FHg [I4/mmm, tetragonal] by r2SCAN+rVV10 => calculated least direct gap 2.88 eV
monoclinic Ga2S3 [Cc] by r2SCAN+D3 => lattice constant a 11.129 Å, lattice constant b 6.398 Å, lattice constant c 7.022 Å, cell angle β 121.06 degrees [experimental value: a = 11.117 Å (monoclinic ordered metal-deficient zinc blende, Cc setting, powder XRD, on the paper's own axes)]
orthorhombic SbZn by r2SCAN0 => volume 24.3 Å³/atom [experimental value: volume 24.41 Å³/atom (diffraction)]
chalcopyrite CuAlSe2 [I-42d], on the r2SCAN structure by HSE06 => calculated least direct gap 2.28 eV [experimental value: band gap 2.72 eV (298 K, direct)]